At the vdW-DF2 level, monoclinic intermetallic MnNi10 (C2/m) (+2.4% uniaxial strain along [010]) shows a net moment of 0.78 μB/atom.
At the LDA level, trigonal intermetallic Co2Ni (P-3m1) shows a net moment of 1.25 μB/atom.
At the LDA level, cubic chromium silicide (Cr11Si5) (Pm-3m) shows a net moment of 0.34 μB/atom.
According to N12, orthorhombic tungsten vanadium chromium nitride (WV2CrN4) (Cmmm) has a net moment of 0.18 μB/atom.
At the TM level, trigonal tin vanadium molybdenum selenide (Sn2VMo2Se10) (P-3m1) (on the lattice of Sn2VMo2S10) shows a net moment of 0.08 μB/atom.
At the LDA level, VSn4Te10 (P-3m1) shows a net moment of 0.12 μB/atom.
Experimentally, Mn2CoAl (F-43m) has a net moment of 0.482 μB/atom (on a polycrystal). At the r²SCAN level, cubic intermetallic Mn2CoAl (F-43m) (+1.5% biaxial strain in the (110) plane, other dimensions held) shows a net moment of 2.00 μB/atom.
According to vdW-DF-C09, monoclinic H2MnO2 (C2/m) (-3% biaxial strain in the (001) plane, other dimensions held) has a net moment of 0.00 μB/atom.
At the HSE06 level, Ba3Cr2O8 (R-3m) (+1.5% biaxial strain in the (10-10) plane) shows a net moment of 0.15 μB/atom.
According to AM05, tetragonal intermetallic Ti5Co4Al (P4/mmm) (-3% biaxial strain in the (110) plane) (remark: doubtful) has a net moment of 0.16 μB/atom.
Measurements on Fe (Im-3m) find a saturation moment per atom of 2.22 μB (from saturation magnetisation). According to LDA, α-iron has a net moment of 2.00 μB/atom.
At the v2-sregTM level, Mn2Ga3 (P-3m1) (-1.2% biaxial strain in the (0001) plane) shows a net moment of 0.71 μB/atom.